vdW-DF-cx predicts that LuTeH in P-6m2, #187 has a volume per atom of 18 Å³/atom. DFT-PBEsol gives CaNiSi3 in I4mm, #107 a volume per atom of 16 Å³/atom. MACE-MPA-0 (machine-learned potential) predicts that Ca4In2Ga2P3N in I4mm, #107 has a volume per atom of 23 Å³/atom. DFT-HSE06 gives TlCdSbCl6 in P312, #149 a volume per atom of 33 Å³/atom. DFT-PBEsol gives ZnSeF in C2, #5 a volume per atom of 21 Å³/atom. DFT-PBEsol gives HfGeO4 in I4_1/amd, #141 a volume per atom of 11 Å³/atom. In experiments on HfGeO4 (I41/a), the volume is 10.34 Å³/atom (diffraction). DFT-r2SCAN gives Sn2Ge3C in Imm2, #44 a volume per atom of 22 Å³/atom. DFT-PBEsol gives ordered Si0.5Ge0.5C in Pmn2_1, #31 a volume per atom of 12 Å³/atom.